According to SevenNet-l3i5+D3(BJ) (machine-learned potential), trigonal tellurium (space group P3_121) (+1% uniaxial strain along [1-100]) has a cell volume per atom of 32.2 Å^3/atom. Measurements on unstrained Te (P3221) find a volume of 33.77 Å³/atom (diffraction).
At the DFT (PBEsol) level, cubic titanium(II) chloride (space group Fm-3m) shows a cell volume per atom of 19.0 Å^3/atom.
According to DFT (PBEsol), Si2GeSn (space group P3m1) (-4.5% biaxial strain in the (0001) plane) has a cell volume per atom of 22.6 Å^3/atom.
At the DFT (PBE) level, TmV4GeSi (space group Pnnm) shows a cell volume per atom of 16.3 Å^3/atom.
At the PET-MAD-S 1.6 (machine-learned potential) level, Li2MgCd (space group Fm-3m) shows a cell volume per atom of 18.2 Å^3/atom.
At the DFT (PBE) level, Ge2SeTe (space group R-3m) shows a cell volume per atom of 24.9 Å^3/atom.
According to PET-OMAD-S+D3(BJ) (machine-learned potential), alpha-disodium carbonate has a cell volume per atom of 11.9 Å^3/atom. Experimentally, Na2CO3 (C2/m) has a volume of 11.52 Å³/atom (diffraction).
At the r²SCAN+D3(BJ)-ATM level, trigonal platinum disulphide (space group P-3m1) (-1.6% biaxial strain in the (0001) plane) (remark: doubtful: it relaxed to a cell whose proportions differ from the given one's by over 8%) shows a cell volume per atom of 19.0 Å^3/atom. Experiment gives unstrained PtS2 (P-3m1) a volume of 18.26 Å³/atom (diffraction).
According to PET-OMAD-S (machine-learned potential), rhombohedral In2NAs (space group R3m) has a cell volume per atom of 21.3 Å^3/atom.
At the PET-OMat-S (machine-learned potential) level, rhombohedral Zr2MoRh3 (space group R-3m) (-3% biaxial strain in the (0001) plane) shows a cell volume per atom of 16.4 Å^3/atom.
According to DFT-LDA, cubic diindium monoxide (space group Pn-3m) has a cell volume per atom of 20.4 Å^3/atom.
According to PET-OMat-S (machine-learned potential), tetragonal Hf4CSb4 (space group I4/mmm) has a cell volume per atom of 30.7 Å^3/atom.
According to DFT (PBEsol), orthorhombic La2TiO5 (space group Pnma) has a cell volume per atom of 15.2 Å^3/atom. In the lab, La2TiO5 (Pnma) shows a volume of 15.47 Å³/atom (diffraction).
At the MACE-MPA-0 (machine-learned potential) level, orthorhombic SnSi2O6 (space group C222) shows a cell volume per atom of 16.5 Å^3/atom.
At the Stillinger-Weber (force field) level, trigonal CdZn5S5Se (space group P3m1) shows a cell volume per atom of 21.1 Å^3/atom.
At the MACE-MPA-0 (machine-learned potential) level, hexagonal ZrPt6Si6 (space group P6/mmm) shows a cell volume per atom of 15.6 Å^3/atom.
According to PET-MAD-S 1.6 (machine-learned potential), simple cubic elemental bismuth (space group Pm-3m) (at 2 GPa) has a cell volume per atom of 33.1 Å^3/atom. Experiment gives Bi (R-3m) at ambient pressure a volume of 35.38 Å³/atom (diffraction).
At the PET-OMAD-S+D3(BJ) (machine-learned potential) level, indium monophosphide (+0.5% biaxial strain in the (001) plane) shows a cell volume per atom of 24.8 Å^3/atom. In the lab, unstrained InP (F-43m) shows a volume of 25.41 Å³/atom (diffraction).
At the r2SCAN meta-GGA level, antiperovskite Sc3InB (at 12 GPa) shows a cell volume per atom of 18.3 Å^3/atom. As measured, Sc3InB (Pm-3m) at ambient pressure has a volume of 18.96 Å³/atom (diffraction).
At the DFT (PBE) level, cubic Sr2HfPbO6 (space group Fm-3m) shows a cell volume per atom of 14.8 Å^3/atom.
At the PET-OMat-S (machine-learned potential) level, hexagonal TiMoN2 (space group P-6) shows a cell volume per atom of 10.6 Å^3/atom.
According to PET-OMat-S+D3(BJ) (machine-learned potential), wurtzite CdSe (space group P63mc) (+1% uniaxial strain along [0001]) has a cell volume per atom of 28.8 Å^3/atom. When unstrained CdSe (P63mc) is measured, the volume is 28.05 Å³/atom (diffraction).
At the PET-OMat-S (machine-learned potential) level, orthorhombic Y3TaO7 (space group Cmcm) (+2% biaxial strain in the (001) plane) shows a cell volume per atom of 13.8 Å^3/atom. Measurements on unstrained Y3TaO7 (C2221) find a volume of 13.17 Å³/atom (diffraction).
According to DFT (PBEsol), tetragonal dicopper sulfide (-0.5% uniaxial strain along [110]) has a cell volume per atom of 14.1 Å^3/atom. Experiment gives unstrained Cu2S (P43212) a volume of 15.02 Å³/atom (diffraction).